compound  symmetry  system  experimental value  theory  result
ScNi5  F-43m  -  -  r2SCAN  ρ_calc 7.780 g/cm3; mean nearest-neighbour (NN) spacing 2.459 angstrom; lattice constant a 6.611 angstrom; avg. 1NN shell distance (Ni site) 2.510 angstrom
K2PbF6  P-3m1  -  -  HSE06  ρ_calc 4.396 g/cm3; mean nearest-neighbour (NN) spacing 2.226 angstrom; lattice constant a 6.091 angstrom; lattice constant c 4.695 angstrom; average distance between K and its 12 nearest neighbours 3.003 angstrom
InSn  P6_3/mmc  -  -  r2SCAN  ρ_calc 6.694 g/cm3; mean nearest-neighbour (NN) spacing 3.082 angstrom; lattice constant a 4.533 angstrom; lattice constant c 6.512 angstrom; mean bond length between the In site and its 8 nearest neighbours 3.125 angstrom
spinel Sn3N4  Fd-3m  -  density 7.42 g/cm³ (γ, spinel)  r2SCAN  ρ_calc 7.419 g/cm3; mean nearest-neighbour (NN) spacing 2.121 angstrom; avg. 1NN shell distance (Sn site) 2.160 angstrom
BaBi2B2O7  R32  -  -  r2SCAN  ρ_calc 6.573 g/cm3; mean nearest-neighbour (NN) spacing 1.687 angstrom; lattice constant a 5.150 angstrom; lattice constant c 22.73 angstrom; average distance between Bi and its 3 nearest neighbours 2.073 angstrom
TaNbGe  I4mm  -  -  r2SCAN  ρ_calc 11.25 g/cm3; mean nearest-neighbour (NN) spacing 2.818 angstrom; lattice constant a 3.430 angstrom; lattice constant c 8.692 angstrom; mean bond length between the Ge site and its 10 nearest neighbours 2.837 angstrom
MgSc2Se2Te2  P1  -  -  r2SCAN  ρ_calc 3.745 g/cm3; mean nearest-neighbour (NN) spacing 2.636 angstrom; lattice constant a 6.095 angstrom; cell parameter along the b axis 6.224 angstrom; lattice constant c 7.508 angstrom; mean bond length between the Sc site and its 4 nearest neighbours 2.682 angstrom
ZnSnCl6  R-3  -  -  r2SCAN  ρ_calc 3.550 g/cm3; mean nearest-neighbour (NN) spacing 2.465 angstrom; lattice constant a 6.182 angstrom; lattice constant c 16.82 angstrom; mean bond length between the Cl site and its 2 nearest neighbours 2.468 angstrom
SrCo3O4  P4/mmm  -  -  PBEsol  ρ_calc 5.380 g/cm3; mean nearest-neighbour (NN) spacing 1.953 angstrom; lattice constant a 5.327 angstrom; lattice constant c 3.572 angstrom; average distance between Co and its 4 nearest neighbours 1.871 angstrom
KMg4Bi3  P4/mmm  -  -  PBEsol  ρ_calc 5.040 g/cm3; mean nearest-neighbour (NN) spacing 3.045 angstrom; lattice constant a 4.753 angstrom; lattice constant c 11.13 angstrom; avg. 1NN shell distance (Bi site) 2.964 angstrom
Zn3SnS4  P4/mmm  -  -  r2SCAN  ρ_calc 5.018 g/cm3; mean nearest-neighbour (NN) spacing 2.485 angstrom; lattice constant a 3.766 angstrom; lattice constant c 10.34 angstrom; mean bond length between the Zn site and its 6 nearest neighbours 2.620 angstrom
V6RuMo  Amm2  -  -  r2SCAN  ρ_calc 7.757 g/cm3; mean nearest-neighbour (NN) spacing 2.546 angstrom; lattice constant a 4.265 angstrom; cell parameter along the b axis 6.013 angstrom; lattice constant c 8.391 angstrom; mean bond length between the Ru site and its 8 nearest neighbours 2.597 angstrom
MgCd2Se3  Cmc2_1  -  -  r2SCAN  ρ_calc 4.810 g/cm3; mean nearest-neighbour (NN) spacing 2.599 angstrom; lattice constant a 12.89 angstrom; cell parameter along the b axis 7.441 angstrom; lattice constant c 7.000 angstrom; average distance between Cd and its 4 nearest neighbours 2.658 angstrom
Ba2CdBiAs  Cmc2_1  -  -  r2SCAN  ρ_calc 6.121 g/cm3; mean nearest-neighbour (NN) spacing 3.041 angstrom; lattice constant a 4.799 angstrom; cell parameter along the b axis 17.75 angstrom; lattice constant c 8.546 angstrom; average distance between Bi and its 2 nearest neighbours 3.148 angstrom
CaH4O2BrCl  Imm2  -  -  PBEsol  ρ_calc 2.020 g/cm3; mean nearest-neighbour (NN) spacing 1.406 angstrom; lattice constant a 4.138 angstrom; cell parameter along the b axis 8.906 angstrom; lattice constant c 8.543 angstrom; mean bond length between the Ca site and its 2 nearest neighbours 2.291 angstrom
Mg2InNbO6  R3  -  -  PBEsol  ρ_calc 5.223 g/cm3; mean nearest-neighbour (NN) spacing 1.993 angstrom; lattice constant a 5.246 angstrom; lattice constant c 14.10 angstrom; mean bond length between the In site and its 3 nearest neighbours 2.088 angstrom
K2MgBrClI2  Immm  -  -  HSE06  ρ_calc 3.249 g/cm3; mean nearest-neighbour (NN) spacing 2.928 angstrom; lattice constant a 4.998 angstrom; cell parameter along the b axis 5.363 angstrom; lattice constant c 17.99 angstrom; average distance between Cl and its 2 nearest neighbours 2.499 angstrom
BaLa2ZnTe5  I4/mcm  -  -  r2SCAN  ρ_calc 6.143 g/cm3; mean nearest-neighbour (NN) spacing 2.941 angstrom; lattice constant a 8.859 angstrom; lattice constant c 15.41 angstrom; avg. 1NN shell distance (Te site) 2.970 angstrom
Ca2CdP2  P3m1  -  -  r2SCAN  ρ_calc 3.471 g/cm3; mean nearest-neighbour (NN) spacing 2.784 angstrom; lattice constant a 4.450 angstrom; lattice constant c 7.101 angstrom; avg. 1NN shell distance (Ca site) 3.012 angstrom
MgScAlHfN4  P2/m  -  -  r2SCAN  ρ_calc 6.582 g/cm3; mean nearest-neighbour (NN) spacing 2.143 angstrom; lattice constant a 5.253 angstrom; cell parameter along the b axis 3.133 angstrom; lattice constant c 5.355 angstrom; conventional unit cell angle β 108.8 °
Mn5Ni  P-62m  -  -  r2SCAN  ρ_calc 8.916 g/cm3; mean nearest-neighbour (NN) spacing 2.424 angstrom; lattice constant a 4.275 angstrom; lattice constant c 3.924 angstrom; mean bond length between the Ni site and its 12 nearest neighbours 2.447 angstrom
Mn2AlB2 MAB phase  Cmmm  -  a = 2.918, b = 11.038, c = 2.893 Å (orthorhombic Fe2AlB2-type MAB phase, single crystal, on the paper's own axes)  r2SCAN  ρ_calc 5.908 g/cm3; mean nearest-neighbour (NN) spacing 1.994 angstrom; lattice constant a 2.868 angstrom; cell parameter along the b axis 11.04 angstrom; lattice constant c 2.813 angstrom; mean bond length between the Al site and its 2 nearest neighbours 2.267 angstrom
Sr2Ag3Al  Cm  -  -  PBEsol  ρ_calc 5.974 g/cm3; mean nearest-neighbour (NN) spacing 2.870 angstrom; lattice constant a 10.92 angstrom; cell parameter along the b axis 4.760 angstrom; lattice constant c 7.678 angstrom; conventional unit cell angle β 132.9 °
Ga4AlBN2As4  Cm  -  -  r2SCAN  ρ_calc 5.164 g/cm3; mean nearest-neighbour (NN) spacing 2.098 angstrom; lattice constant a 19.02 angstrom; cell parameter along the b axis 3.611 angstrom; lattice constant c 6.390 angstrom; conventional unit cell angle β 109.2 °
Ag2ZnPbS4  I-4  -  -  r2SCAN  ρ_calc 5.396 g/cm3; mean nearest-neighbour (NN) spacing 2.414 angstrom; lattice constant a 5.838 angstrom; lattice constant c 11.13 angstrom; mean bond length between the Pb site and its 4 nearest neighbours 2.543 angstrom
spinel TiS2  -  biaxial ε∥ = -2.25%, (110) plane  unstrained TiS2 (P-3m1): density 3.24 g/cm³  r2SCAN  ρ_calc 3.251 g/cm3; mean nearest-neighbour (NN) spacing 2.409 angstrom; minimum first-shell distance around Ti 2.405 angstrom; maximum first-shell bond length around titanium 2.428 angstrom; strain along the (110) plane normal 1.377 %
Cd4RhCu  I422  -  -  PBEsol  ρ_calc 9.303 g/cm3; mean nearest-neighbour (NN) spacing 2.706 angstrom; lattice constant a 6.409 angstrom; lattice constant c 5.355 angstrom; mean bond length between the Cd site and its 15 nearest neighbours 3.159 angstrom
MgSc2ZrN4  I-42m  -  -  r2SCAN  ρ_calc 3.772 g/cm3; mean nearest-neighbour (NN) spacing 2.092 angstrom; lattice constant a 4.861 angstrom; lattice constant c 9.742 angstrom; mean bond length between the Sc site and its 4 nearest neighbours 2.106 angstrom
Sr2AlNbO6  P4/mmm  -  -  HSE06  ρ_calc 5.432 g/cm3; mean nearest-neighbour (NN) spacing 2.079 angstrom; lattice constant a 3.919 angstrom; lattice constant c 7.786 angstrom; mean bond length between the Sr site and its 11 nearest neighbours 2.757 angstrom
CsErS2  R-3m  -  a = 4.039, c = 24.017 Å  PBEsol  ρ_calc 5.459 g/cm3; mean nearest-neighbour (NN) spacing 2.901 angstrom; lattice constant a 4.038 angstrom; lattice constant c 23.55 angstrom; mean bond length between the Cs site and its 6 nearest neighbours 3.426 angstrom
Ca3MoO6  R3  -  -  r2SCAN  ρ_calc 3.908 g/cm3; mean nearest-neighbour (NN) spacing 2.034 angstrom; lattice constant a 5.653 angstrom; lattice constant c 14.38 angstrom; mean bond length between the Ca site and its 6 nearest neighbours 2.360 angstrom
TaPt2Ag  I4/mmm  -  -  r2SCAN  ρ_calc 17.74 g/cm3; mean nearest-neighbour (NN) spacing 2.809 angstrom; lattice constant a 4.030 angstrom; lattice constant c 7.827 angstrom; mean bond length between the Ta site and its 12 nearest neighbours 2.823 angstrom